DFT results

- K3RbSeTe (R3m): MACE-MPA-0 (machine-learned potential) V/N 44.3 Å³ per atom
- Zn$_8$Se$_3$Te$_5$ (P3m1, No. 156): BLYP calculated energy gap 0.49 eV
- CuMoO$_4$-III, -3% biaxial strain in the (010) plane: PET-OMat-S (machine-learned potential) (remark: not the ground state) V/N 11.3 Å³ per atom; vs measured: unstrained CuMoO4 (P-1): volume = 11.13 Å³/atom (diffraction)
- CaPdAu$_6$ (I4/mmm, No. 139): GGA-PBEsol softest optical mode frequency at q = 0 (negative if unstable) 51.70 cm⁻¹
- YGe$_2$ (I4/mmm, No. 139): RPA@r2SCAN (remark: doubtful: it includes the strain energy of another functional's geometry) E$_f$ -0.40 eV/atom
- GeSi$_5$ (Imm2, No. 44), -2.25% uniaxial strain along [010], other dimensions held: r²SCAN calculated lowest direct band-gap energy E$_{dir}$ 1.177 eV
- V4N3 (I4/mmm): r²SCAN calculated energy gap 0.00 eV
- YTl2InCl6 (R3): HSE V/N 35.2 Å³ per atom
- CaIn$_2$SnO$_6$ (R3, No. 146), +1.5% biaxial strain in the (10-10) plane: DFT-LDA ΔE vs. the undeformed cell 3.981 meV atom⁻¹, mean in-plane stress σ$_∥$ (positive = tensile) 3.276 GPa
- Ba$_3$SiS$_4$O (R3m, No. 160): HSE V/N 28.0 Å³ per atom
- Mn6N (P-31m): DFT-LDA E$_f$ -0.27 eV/atom
- CdMg$_4$S$_2$Se$_3$ (R3m, No. 160): GGA-PBEsol calculated energy gap 2.01 eV
- BaMn$_2$Sb$_2$ (I4/mmm, No. 139), +3% uniaxial strain along [100], other dimensions held: GGA-PBEsol (remark: not the ground state; without LO-TO splitting) top zone-centre optical mode 208 cm⁻¹
- L10 MnPd, +1% uniaxial strain along [001]: v2-sregTM magnetic moment 0.00 Bohr magnetons per atom
- Ga$_2$AlAs$_3$ (P-3m1, No. 164): PET-MAD-S 1.6 (machine-learned potential) softest optical mode frequency at q = 0 (negative if unstable) 42.17 cm⁻¹
- K$_2$WOCl$_5$ (I4mm, No. 107): r²SCAN V/N 25.5 Å³ per atom